LDA run on Ag2ZrBaSb4 (P4mm, no. 99) finished: density of states within about 0.2 eV of the Fermi level = 0.371 states/eV per atom
PBE+D3(BJ) run on Hg2SeTe (P3m1, no. 156), uniaxial strain ε = +2.4% along [11-20] finished: volume = 32 Å³/atom
GGA-PBE run on SnCs2GeI6 (P4/m, no. 83), uniaxial strain ε = -2% along [001] finished: mean transverse strain = 0.538 %
GGA-PBEsol run on Co3Au (Pm-3m), +3% uniaxial strain along [111] finished: density of states within about 0.2 eV of the Fermi level = 1.075 states/eV per atom, mean Fermi velocity = 3.221 10⁵ m/s, spin polarisation near the Fermi level = -74.58 %, largest spin moment on one atom = 1.802 μB, energy relative to the unstrained cell = 11.30 meV/atom, uniaxial stress, positive in tension = 9.703 GPa
SevenNet-l3i5 (machine-learned potential) run on Ag3Pd3Mn2 (I4mm, no. 107) finished: bulk modulus = 108 GPa
HSE run on TiSi3O8 (P3m1, no. 156) finished: calculated band gap = 6.1 eV
SevenNet-0 (machine-learned potential) run on ScAl3O6 (R3) finished: lowest optical phonon at the zone centre (negative if imaginary) = 234.9 cm⁻¹
SevenNet-0 (machine-learned potential) run on PbSiGe2 (P-4m2, no. 115), uniaxial strain ε = -1% along [110] (remark: doubtful: it relaxed to a cell whose proportions differ from the given one's by over 8%) finished: volume = 28 Å³/atom
LAK run on Ti3HfSi4 (P2_1/m, no. 11), P21/m-type order, 40% pairs of dissimilar atoms (remark: doubtful: it includes the strain energy of another functional's geometry) finished: energy relative to the P21/m order with 30% unlike pairs = -1.555 meV/atom
r2SCAN+rVV10 run on SnMo3S4Se4 (Pmm2, no. 25) finished: density of states within about 0.4 eV of the Fermi level = 0.219 states/eV per atom
RPBE run on ZnCdSeTe (R3m, no. 160) finished: calculated band gap = 0.9 eV
PBE+D3(BJ) run on Ag2Cs2SiGeO6 (C2, no. 5) (remark: doubtful: it includes the strain energy of another functional's geometry) finished: energy of formation = -1.5 eV/atom
PBE+U run on NaFeVF6 (P321) finished: net moment = 0.7 μB/atom
HSEsol run on PtS2, sheet, on the lattice of PtSe2 finished: calculated band gap = 2.0 eV
GGA-PBEsol run on Al2PAs (R3m, no. 160) finished: hole mass (harmonic mean over directions) = 0.277 m_e
GGA-PBE run on Nb3Co3GeSi2 (P-62m) finished: energy of formation = -0.5 eV/atom
GGA-PBE run on ZnCa4O5 (I4/mmm, no. 139), uniaxial [001] strain of +3%, laterally clamped finished: mean distance to the nearest neighbour = 2.302 Å, shortest distance from O to its first shell of neighbours = 2.233 Å, longest distance from O to its first shell of neighbours = 2.563 Å
GGA-PBEsol run on Na2PO8F (P3, no. 143) finished: calculated band gap = 0.0 eV
GGA-PBE run on Ag4CuNiSb2 (Pmm2) finished: density of states within about 0.2 eV of the Fermi level = 0.364 states/eV per atom
GW (G₀W₀@PBEsol) run on BiSbSeTe2 (R3m, no. 160), uniaxial strain ε = +2.4% along [0001] finished: calculated band gap = 0.2 eV
r2SCAN+rVV10 run on NbN (Fm-3m, no. 225) finished: density of states within about 0.2 eV of the Fermi level = 0.456 states/eV per atom, mean Fermi velocity = 8.881 10⁵ m/s
GFN1-xTB (tight binding) run on Ti3HfO8 (C2/m, no. 12), uniaxial [010] strain of +3%, laterally clamped finished: calculated smallest direct gap = 1.375 eV
SevenNet-0 (machine-learned potential) run on ZnMgO2 (Cm, no. 8), uniaxial strain ε = -2.4% along [010] finished: energy relative to the unstrained cell = 2.748 meV/atom, uniaxial stress, positive in tension = -3.009 GPa
vdW-DF-C09 run on 2H-SnS2 (P-3m1, no. 164) finished: elastic constant C33 = 37.13 GPa, elastic constant C44 = 15.67 GPa, Poisson's ratio (Hill average) = 0.238; vs observed: C33 = 39 GPa (2H (also labelled 1T), trigonal berndtite, single crystal, 295 K, rho*v_L^2 from time-domain Brillouin scattering velocity)